Simulation summary

DFT (PBE) gives ZrTiSiGe [Pm] (at 9 GPa) a V/N of 16.2 Å³ per atom.
vdW-DF-C09 predicts that SrAuAs [#194] (+3% (10-10) biaxial strain) has a V/N of 25.4 Å³ per atom.
DFT (r2SCAN) predicts that ScBAlN3 [#156] has a V/N of 10.2 Å³ per atom.
DFT (LDA) predicts that Mg3Cd4HgS8 [#6] has a V/N of 23.3 Å³ per atom.
SevenNet-l3i5 (machine-learned potential) gives Zn2SSe [#156] a V/N of 22.0 Å³ per atom.
DFT (PBE) predicts that TiTaC2 [#166] has a V/N of 10.7 Å³ per atom.
DFT (PBEsol) predicts that YGa2 [#191] (uniaxially strained by -1.5% along [0001]) has a V/N of 20.0 Å³ per atom. Measurements on unstrained YGa2 (P6/mmm) find a volume of 21.10 Å³/atom (diffraction).
DFT (PBEsol) predicts that YRu2P2 [#139] has a V/N of 15.2 Å³ per atom.
PET-MAD-S 1.6 (machine-learned potential) gives YScSi2O7 [#5] (uniaxially strained by -1% along [100]) a V/N of 12.1 Å³ per atom.
r2SCAN+rVV10 predicts that YScInN3 [#44] has a V/N of 12.9 Å³ per atom.
DFT (PBEsol) gives Cu2CdSiSe4 [#82] a V/N of 22.1 Å³ per atom.
DFT (PBEsol) gives KPb2AsF2 [#187] (at p = 2 GPa) a V/N of 21.9 Å³ per atom.